formula, space group, system, functional, remark, result, expt.
MgSc2Ir, P4/mmm, -, HSE06, doubtful, average vF 6.210 10⁵ m/s, -
PtGaAgZn, P4mm, -, HSE06, doubtful, average vF 10.48 10⁵ m/s, -
PtAg3, Pm-3m, +3% uniaxial strain along [111], PBEsol, doubtful, average vF 8.892 10⁵ m/s, -
RuIrGa2, P4/mmm, -, HSE06, doubtful, average vF 11.22 10⁵ m/s, -
Nb3Pd, Cmmm, -, TPSS, -, average vF 4.491 10⁵ m/s; energy difference ΔE with respect to the Pm-3n phase -19.99 meV atom⁻¹, -
CaAuB, P-6m2, -, PBEsol, doubtful, average vF 5.591 10⁵ m/s; ρλ along the c-axis 18.57 10⁻¹⁶ Ω m², -
LaBr2, R3m, -, r2SCAN+D4, -, average vF 1.070 10⁵ m/s, -
fcc platinum, -, "+2.25% biaxial strain in the (111) plane, other dimensions held", r²SCAN, -, "average vF 4.086 10⁵ m/s; Drude ħω_p (rms average over x, y and z) 8.504 eV; ωp (basal plane) 8.352 eV; bare c-axis plasma frequency ωp,c 8.799 eV; orientationally averaged ρλ figure of merit 3.772 10⁻¹⁶ Ω m²; resistivity–mean free path product in the basal plane 3.986 10⁻¹⁶ Ω m²", "unstrained Pt (Fm-3m): plasma energy = 6.6 eV (300 K, infrared Drude fit), plasma energy = 5.15 eV (Drude fit by eye to infrared optical constants)"
YGa, Cmcm, -, LDA, doubtful, average vF 2.603 10⁵ m/s, -
LiMg, P-6m2, -, r²SCAN, doubtful, average vF 8.867 10⁵ m/s, -
NbTa2Mo, F-43m, on the lattice of NbW2Mo, r²SCAN, doubtful, average vF 6.487 10⁵ m/s, -
ZrS, P4/nmm, -1.6% biaxial strain in the (110) plane, PBEsol, doubtful, average vF 5.279 10⁵ m/s, -